Calculated properties

## Ba3Hf3Sb2P4 (space group P-1)
MS0 results
density of states N(E) averaged over approximately EF ± 0.4 eV: 0.215 states/eV per atom

## SrZn5 (space group F-43m)
PET-OMAD-S (machine-learned potential) results
lowest optical-branch frequency at the BZ center (negative for an imaginary mode): 68.27 cm⁻¹

## ScHf5 (space group P-62m)
PBEsol results
calculated bandgap energy: 0.00 eV

## Ta2O5 (space group Pmmn), biaxial ε∥ = -1.6%, (100) plane
PBEsol results
highest Γ-point phonon frequency of the simulation cell: 1025 cm⁻¹
strain energy: 9.696 meV atom⁻¹
mean in-plane stress σ∥ (positive = tensile): -7.561 GPa

## Ba2LaRuO6 (space group P-1)
vdW-DF-cx results
remark: not the ground state
magnetic moment: 0.30 μ_B/atom

## AgHg2InS4 (space group I-42m), +2% uniaxial strain parallel to [001]
r2SCAN results
atomic volume: 25.4 A^3/atom

## PtNi3 (space group R-3m)
vdW-DF2 results
magnetic moment: 0.56 μ_B/atom
expt.: Ni0.75Pt0.25 (alloy): saturation moment per atom = 0.44 μB

## Ni2CuTi (space group I4/mmm)
PBEsol results
ab-plane electron-phonon resistivity at room temperature: 13.03 uOhm cm
phonon contribution to the c-axis resistivity at room temperature: 7.747 uOhm cm
total EPC strength λ: 0.160
electron MFP at room temperature: 11.81 nm

## MgPtIn (space group F-43m)
PET-OMAD-S (machine-learned potential) results
atomic volume: 20.9 A^3/atom

## Pt4Au (space group C2/m)
LDA results
density of states N(E) averaged over approximately EF ± 0.2 eV: 1.412 states/eV per atom

## ordered MnS0.2Se0.6Te0.2 (space group R3m)
PBEsol results
remark: not the ground state; without LO-TO splitting
highest Γ-point phonon frequency: 306 cm⁻¹

## Sr2PbO4 (space group P21/m)
r2SCAN results
lowest optical-branch frequency at the BZ center (negative for an imaginary mode): -101.1 cm⁻¹
average ε∞: 3.543
long-wavelength index of refraction (isotropic average): 1.882

## TaPd2 (space group Cmcm)
SOGGA results
atomic volume: 15.4 A^3/atom
expt.: TaPd2 (Immm): volume = 15.36 Å³/atom (diffraction)

## In4Au4BiSb3 (space group P-43m)
HSE03 results
remark: doubtful
density of states N(E) averaged over approximately EF ± 0.4 eV: 0.504 states/eV per atom

## Mg3BN3 (space group P4/mmm), +1% biaxial strain in the (001) plane
r2SCAN results
strain energy: 1.729 meV atom⁻¹
mean in-plane stress σ∥ (positive = tensile): 2.811 GPa

## V2Cu2C (space group R-3m), at the lattice parameters of V2Pd2C
PBEsol results
ab-plane electron-phonon resistivity at room temperature: 48.13 uOhm cm
phonon contribution to the c-axis resistivity at room temperature: 61.54 uOhm cm
total EPC strength λ: 0.616
electron MFP at room temperature: 2.243 nm

## Cs2KCu3As2 (space group R-3m)
r2SCAN results
remark: doubtful: the cell and its end members may not have kept one structure
excess enthalpy over a mechanical mixture of R-3m K3Cu3As2 and R-3m Cs3Cu3As2: 54.98 meV atom⁻¹

## ordered Mg0.75Zn0.25Pt (space group I4/mmm)
PET-OMAD-S (machine-learned potential) results
remark: without LO-TO splitting
highest Γ-point phonon frequency: 335 cm⁻¹

## Ra2SrS3 (space group Immm)
PBEsol results
compression modulus: 45 GPa

## r-BN, +1% uniaxial strain parallel to [11-20]
HSE06 results
calculated bandgap energy: 5.32 eV
expt.: unstrained BN (3-layer polytype, R3m): optical gap = 5.95 eV (8 K, micro-photoluminescence)

## HfTaV4 (space group F-43m)
r2SCAN results
lowest optical-branch frequency at the BZ center (negative for an imaginary mode): 36.04 cm⁻¹

## LaZn4In (space group Cmmm)
PET-OMAD-S (machine-learned potential) results
atomic volume: 18.9 A^3/atom

## Ba2SrIn2 (space group P-3m1)
MACE-MPA-0 (machine-learned potential) results
arithmetic mean of the Voigt and Reuss shear moduli: 7.87 GPa
E_Hill: 20.40 GPa
stiffness matrix element C11: 25.81 GPa
stiffness matrix element C12: 14.45 GPa
stiffness matrix element C13: 9.93 GPa
stiffness matrix element C33: 29.79 GPa

## ordered Sc0.5Al0.5N (space group R-3m), +3% equibiaxial strain in (0001), other strain components zero
MACE-MPA-0 (machine-learned potential) results
strain energy: 30.02 meV atom⁻¹
mean in-plane stress σ∥ (positive = tensile): 15.03 GPa